First-principles data

Experiment gives CoV2O6 (P-1) a volume of 11.04 Å³/atom (diffraction). At the PBE+U level, triclinic cobalt(II) metavanadate shows a mean atomic volume of 12 Å^3/atom.

According to MACE-MPA-0 (machine-learned potential), monoclinic ordered ZnGe₀.₅Si₀.₅N₂ (P2₁, #4) (+3% (001) biaxial strain) has a mean atomic volume of 12 Å^3/atom.

At the SevenNet-l3i5 (machine-learned potential) level, trigonal GeSi₅C₆ (P3m1, #156) (-4.5% (0001) biaxial strain) shows a mean atomic volume of 10 Å^3/atom.

According to r2SCAN meta-GGA, ε-iron monosilicide (P2₁3, #198) has a mean atomic volume of 11 Å^3/atom.